When rhombohedral GaIn₄AsSb₄ (space group R-3m, #166) (at 0.5 GPa) is calculated with LDA, the volume per atom is 24.9 Å3/atom.
When ZrGeSi (space group F222) is calculated with PET-OMat-S (machine-learned potential), the volume per atom is 17.6 Å3/atom.
When monoclinic LiAsSe₂ (space group Cc, #9) is calculated with PET-MAD-S 1.6 (machine-learned potential), the volume per atom is 22.8 Å3/atom. Experimentally, it has a volume of 21.74 Å³/atom (100 K, diffraction).
We ran Stillinger-Weber (force field) on Cd4SSe3 (space group Cm) (+1% uniaxial strain along [010]) and found that its volume per atom is 27.1 Å3/atom.
We ran PBEsol on trigonal PtRhRu₂ (space group P3m1, #156) (-2.4% uniaxial strain along [1-100]) and found that its volume per atom is 13.7 Å3/atom.
We ran r²SCAN on tetragonal Sc₃Si₂N₃O₄ (space group I-4m2, #119) and found that its volume per atom is 9.5 Å3/atom.
We ran PBE on orthorhombic BaI₂ and found that its volume per atom is 44.0 Å3/atom. Experiment gives BaI2 (Pnma) a volume of 42.18 Å³/atom (diffraction).
When tetragonal Sn₂HfSr₃O₉ (space group P4/mmm, #123) is calculated with PBE, the volume per atom is 14.0 Å3/atom.
We ran PET-MAD-S 1.6 (machine-learned potential) on monoclinic Mg₄S₃Te (space group Pm, #6) (+0.75% uniaxial strain along [010]) and found that its volume per atom is 25.1 Å3/atom.
When monoclinic GeSi₃O₈ (space group C2, #5) (-1.5% uniaxial strain along [010]) is calculated with RPBE, the volume per atom is 15.7 Å3/atom.
We ran PBE on Ni2Pt2GeSi3 (space group Pm) (+1.6% uniaxial strain along [010]) and found that its volume per atom is 14.3 Å3/atom.
We ran PBE+D3(BJ) on hexagonal MoWS₄ (space group P-6m2, #187) (-2% biaxial strain in the (0001) plane) and found that its volume per atom is 16.8 Å3/atom.
We ran rigid-ion Morse (force field) on rhombohedral SnTiMg₂O₆ (space group R3, #146) (-3.6% biaxial strain in the (10-10) plane) and found that its volume per atom is 10.5 Å3/atom.
When monoclinic Cd₃GeO₄ (space group Cm, #8) is calculated with r²SCAN+rVV10, the volume per atom is 13.6 Å3/atom.
When trigonal ZnMnTe₂ (space group P-3m1, #164) is calculated with PBE (remark: not the ground state), the volume per atom is 24.3 Å3/atom.
When cubic BaBrI (space group F-43m, #216) is calculated with PBEsol, the volume per atom is 41.5 Å3/atom.